At the MACE-MPA-0 (machine-learned potential) level, TaTiAl10 (space group R-3) shows a mean atomic volume of 15.8 A^3/atom.

According to SevenNet-0 (machine-learned potential), CSc2 (space group P-3m1) has a mean atomic volume of 18.0 A^3/atom.

As measured, CdCN2 (R-3m) has a volume of 13.10 Å³/atom (diffraction). At the HSE06 level, CdCN2 (space group R-3m) shows a mean atomic volume of 13.4 A^3/atom.

At the GGA-PBEsol level, Co3Pd (space group P-6m2) shows a mean atomic volume of 11.6 A^3/atom.

At the GGA-PBEsol level, ordered ZrNbAl0.5Ga0.5 (space group P4mm) shows a mean atomic volume of 18.7 A^3/atom.

According to LAK, Pb2Ti2O5 (space group P4/mmm) has a mean atomic volume of 14.3 A^3/atom.

At the MACE-MPA-0 (machine-learned potential) level, BaIrGeO6 (space group P312) (+1% biaxial strain in the (0001) plane) shows a mean atomic volume of 15.4 A^3/atom.

According to HSE06, InAl5P2As4 (space group P3m1) (-1.5% biaxial strain parallel to (0001)) has a mean atomic volume of 22.4 A^3/atom.